Within GGA-PBE, AlSb in F-43m (remark: without LO-TO splitting) is found to have an ω_max(Γ) of 305 1/cm. Measurements on it find a highest zone-centre phonon of 319 cm⁻¹ (infrared reststrahlen reflectivity). GeSi3 in P3m1 (-2.4% biaxial strain in the (0001) plane) was studied in Tersoff (force field) (remark: without LO-TO splitting), where its ω_max(Γ) equals 547 1/cm. Experimentally, Si0.75Ge0.25 (diamond-type random alloy, Fd-3m) has a highest zone-centre phonon of 502 cm⁻¹ (film, 300 K, Raman scattering). Within MACE-MPA-0 (machine-learned potential), the barium titanium ruthenium oxide Ba2TiRuO6 in Fm-3m (remark: without LO-TO splitting) is found to have an ω_max(Γ) of 691 1/cm. In6P3As2Sb in P3m1 was studied in PET-OMAD-S (machine-learned potential) (remark: without LO-TO splitting), where its ω_max(Γ) equals 314 1/cm. Within GGA-PBE, Ca4Sb2O in I4/mmm (on the lattice of Ca4As2O) (remark: without LO-TO splitting) is found to have an ω_max(Γ) of 410 1/cm. Within SevenNet-l3i5 (machine-learned potential), the copper arsenide Cu5As in R32 (remark: without LO-TO splitting) is found to have an ω_max(Γ) of 221 1/cm. the strontium tin lead oxide Sr2SnPbO6 in P4/mmm was studied in MACE-MPA-0 (machine-learned potential) (remark: without LO-TO splitting), where its ω_max(Γ) equals 678 1/cm. H2CdSnO4 in Pm was studied in MACE-MPA-0 (machine-learned potential) (remark: without LO-TO splitting), where its ω_max(Γ) equals 2463 1/cm. RbAu3Se2 in P-3m1 was studied in PET-OMAD-S (machine-learned potential) (remark: without LO-TO splitting), where its ω_max(Γ) equals 248 1/cm. In4Se3S in P3m1 was studied in PBE+D3(BJ) (remark: without LO-TO splitting), where its ω_max(Γ) equals 258 1/cm. Ge3Si in P63mc (-1.6% biaxial strain in the (0001) plane) was studied in GGA-PBEsol (remark: without LO-TO splitting), where its ω_max(Γ) equals 410 1/cm. Within r2SCAN meta-GGA, In2O in Pn-3m (remark: without LO-TO splitting) is found to have an ω_max(Γ) of 326 1/cm. Within SevenNet-0 (machine-learned potential), CdHfSi2O7 in C2 (remark: without LO-TO splitting) is found to have an ω_max(Γ) of 1005 1/cm. Within GGA-PBE, the gallium aluminum phosphide GaAlP2 in P3m1 (remark: without LO-TO splitting) is found to have an ω_max(Γ) of 435 1/cm. Within PET-OMat-S (machine-learned potential), intermetallic PtAgCu2 in Pmm2 (remark: without LO-TO splitting) is found to have an ω_max(Γ) of 220 1/cm. Na2AlBC2 in P-6m2 (at 6 GPa) was studied in PET-MAD-S 1.6 (machine-learned potential) (remark: without LO-TO splitting), where its ω_max(Γ) equals 1037 1/cm. the strontium aluminum zirconium oxide SrAl2ZrO6 in I-42m was studied in MACE-MPA-0+D3(BJ) (machine-learned potential) (remark: without LO-TO splitting), where its ω_max(Γ) equals 754 1/cm. Within GFN1-xTB (tight binding), CSi3 in R3m (remark: without LO-TO splitting) is found to have an ω_max(Γ) of 636 1/cm. Within GFN1-xTB (tight binding), wurtzite silicon carbide (remark: without LO-TO splitting) is found to have an ω_max(Γ) of 712 1/cm. In experiments on SiC (3C (zinc blende), F-43m), the highest zone-centre phonon is 797.5 cm⁻¹ (292 K, FTIR reflectance). Al2NP in P3m1 (at 15 GPa) was studied in r2SCAN meta-GGA (remark: without LO-TO splitting), where its ω_max(Γ) equals 816 1/cm. Within PET-MAD-S 1.6 (machine-learned potential), a sheet of CuTe2Br (remark: without LO-TO splitting) is found to have an ω_max(Γ) of 198 1/cm. sulvanite Cu3NbS4 in P-43m was studied in GGA-PBEsol (remark: without LO-TO splitting), where its ω_max(Γ) equals 433 1/cm. In the lab, it shows a highest zone-centre phonon of 440 cm⁻¹ (infrared reflectivity). Within GGA-PBEsol, Nb2C (diniobium carbide) in P-3m1 (+2.4% biaxial strain in the (0001) plane, other dimensions held) (remark: without LO-TO splitting) is found to have an ω_max(Γ) of 595 1/cm. Within r2SCAN meta-GGA, a nanosheet of PbSe (lead selenide) (-0.5% uniaxial strain in its plane, at right angles to a shortest lattice vector) (remark: without LO-TO splitting) is found to have an ω_max(Γ) of 178 1/cm. the aluminum indium antimonide AlInSb2 in P-4m2 (-0.75% uniaxial strain along [001]) was studied in PET-OMAD-S (machine-learned potential) (remark: without LO-TO splitting), where its ω_max(Γ) equals 305 1/cm. intermetallic LiRhAl2 in Fm-3m (+2% biaxial strain in the (001) plane, other dimensions held) was studied in PET-OMat-S (machine-learned potential) (remark: without LO-TO splitting), where its ω_max(Γ) equals 417 1/cm. cubic gallium arsenide was studied in MS2 (remark: without LO-TO splitting), where its ω_max(Γ) equals 274 1/cm. In experiments on it, the highest zone-centre phonon is 267.5 cm⁻¹ (zone-centre TO phonon). B2 TiRu (+3.6% biaxial strain in the (111) plane) was studied in GGA-PBEsol (remark: without LO-TO splitting), where its ω_max(Γ) equals 235 1/cm. Within MACE-MPA-0 (machine-learned potential), SnSi2Ge3 in I-4m2 (remark: without LO-TO splitting) is found to have an ω_max(Γ) of 304 1/cm. Within PET-OMat-S (machine-learned potential), L10 FePd in P4/mmm (at 2.5 GPa) (remark: without LO-TO splitting) is found to have an ω_max(Γ) of 259 1/cm. Within MACE-MPA-0 (machine-learned potential), Sb3InO4Se2 in Amm2 (remark: without LO-TO splitting) is found to have an ω_max(Γ) of 474 1/cm. Within GFN1-xTB (tight binding), zinc-blende copper(I) bromide (-1% biaxial strain in the (111) plane) (remark: without LO-TO splitting) is found to have an ω_max(Γ) of 173 1/cm. As measured, unstrained CuBr (F-43m) has a highest zone-centre phonon of 135 cm⁻¹ (77 K, inelastic neutron scattering).